Simulation summary

crystal & space group & case & theory & remark & result & observed \\
\hline
germanium(II) sulfide & P2$_1$3 & - & DFT-r2SCAN & - & volume 23 Å³/atom & GeS (Pnma): volume 20.48 Å³/atom (diffraction) \\
SnCuCsS$_3$ & P4/mcc & - & DFT-HSE06 & - & calculated electronic band gap 2.7 eV & - \\
Ga$_2$HgO$_4$ & Fd-3m & - & DFT-r2SCAN & - & ρ$_{calc}$ 8.14 g/cc; formation energy with respect to competing phases 44 meV per atom; energy of cohesion 4.03 eV/atom & - \\
BSCl & P3m1 & - & optB86b-vdW & - & total magnetic moment per atom 0.0 μB per atom & - \\
SiSbH & P-3m1 & (10-10)-oriented surface & r²SCAN+D4 & - & surface formation energy 0.3 J/m² & - \\
SrBaO$_2$ & R-3m & - & DFT-HSE06 & - & calculated electronic band gap 4.0 eV & - \\
In33Bi31O & Pm & (001) surface & DFT-r2SCAN & on the second side of (001), O next to In, H to O & ΔE‡_diss from H$_2$O(g) (r²SCAN) 0.46 eV; kinetic barrier to dissociation of surface-bound H$_2$O with the r2SCAN meta-GGA 0.64 eV; r2SCAN transition-state energy for H$_2$O dissociation 0.46 eV; final-state energy for H$_2$O dissociation onto adjacent sites (r2SCAN) 0.40 eV & - \\
Mg$_7$Ac$_4$Ge$_6$ & C2/m & (001)-oriented surface & DFT-r2SCAN & - & surface formation energy 0.8 J/m² & - \\
CoSc5Se5 & C2/m & (010) surface & DFT-r2SCAN & on (010), next to Co and Sc & final-state energy for NH$_3$ dissociation onto adjacent sites (r2SCAN) -2.54 eV & - \\
V$_8$RuCu$_7$O$_{32}$ & C2/m & - & r²SCAN+U+rVV10 & - & volume 10 Å³/atom & - \\
Ga$_2$Ag$_2$Te$_3$Se & C2 & (110)-oriented surface & r²SCAN+rVV10 & - & surface formation energy 0.4 J/m² & - \\
VSn$_2$La$_{12}$NaO$_{24}$ & R3 & temperature: 300 & PET-MAD, anharmonic (SCPH), on a structure that the potential relaxed and DFT didn't & - & MLIP-based SCPH anharmonicity σ at T = 300 K excluding zero-point fluctuations 0.27 & - \\